First-principles data

MnSb2S4 (P-1, no. 2) by PBEsol+SOC (remark: not the ground state) => largest single-site spin moment (m_max) 4.237 μ_B, maximum magnitude of the site-projected orbital moment 0.004 μ_B
Ca2Au2PSb (P3m1), (11-20) surface, 6.7 Å film by rev-vdW-DF2 => electron affinity (EA) 3.60 eV
BaO6Br2 (C2/c, no. 15), neutral V_Ba defect, 36 atoms/cell by PBEsol => theoretical largest eigenvalue gap in the neighborhood of the Fermi level 4.174 eV, theoretical energy of the lowest unoccupied state relative to the highest occupied state 0.000 eV
ordered In0.25Al0.75N (P2_1, no. 4), P_N defect (site 1 of 4), site fraction 1/16 by evGW0@r2SCAN => theoretical largest eigenvalue gap in the neighborhood of the Fermi level 3.807 eV, theoretical energy of the lowest unoccupied state relative to the highest occupied state 3.807 eV
Sc2Se3 (R-3m, no. 166) by SevenNet-0+D3(BJ) (machine-learned potential) => B0 38 GPa
LiBr (F-43m), Se substituting for Br, 1 in 27 by LDA => theoretical largest eigenvalue gap in the neighborhood of the Fermi level 3.666 eV, theoretical energy of the lowest unoccupied state relative to the highest occupied state 0.000 eV [experimental value: undoped LiBr (Fm-3m): band gap 7.6 eV]
ScHfAg (Pnma, no. 62) by r2SCAN+SOC => electronic density of states near the Fermi level (within about 0.4 eV) 1.007 states/eV per atom
Ir2Rh3Pt2 (P-1, no. 2) by PET-OMat-S (machine-learned potential) => cell volume per atom 14.6 Å³ per atom
Cu3Nb2O8 (P-1), (001) surface, 17.3 Å film by HSE06 (remark: not the ground state) => largest single-site spin moment (m_max) 0.761 μ_B
Pd8AuZn2 (Immm), Ni substituting for Zn, 1 in 6 by PBEsol => electronic density of states near the Fermi level (within about 0.4 eV) 1.049 states/eV per atom, spin polarization P close to the Fermi level -9.36 %, net μ_spin per cell 2.344 μ_B, largest single-site spin moment (m_max) 0.899 μ_B
RuB (010) (Immm, no. 71), 7.4 Å slab by r2SCAN+SOC => WF 5.46 eV
Cu2Sn3 (0001) (R-3c, no. 167), 7.9 Å slab by PBEsol => surface energy per unit area 1.04 J m⁻²
Co5Ni3 (Cmmm, no. 65), Pt_Co defect (site 1 of 3), site fraction 1/20 by PBEsol => substitution energy E_sub -0.12 eV
TiNb15 (Pm-3m, no. 221), neutral V_Nb defect (site 4 of 4), niobium-rich, 32 atoms/cell by r2SCAN+D3(BJ)-ATM => energy of formation 2.73 eV
La3Pt2NiSn3 (10-10) (P-62m, no. 189), 19.7 Å slab by HSE06 => electronic density of states near the Fermi level (within about 0.2 eV) 0.331 states/eV per atom
Si5C3 (11-20) (P3m1, no. 156), 7.9 Å slab by HSE06 => electronic density of states near the Fermi level (within about 0.2 eV) 0.193 states/eV per atom